Simulation summary

Crystal	Space group	Functional	Volume [Å³ per atom]	lab value
L12 ZrPt3	Pm-3m	PET-MAD-S 1.6 (machine-learned potential)	16.3	volume = 15.88 Å³/atom (diffraction)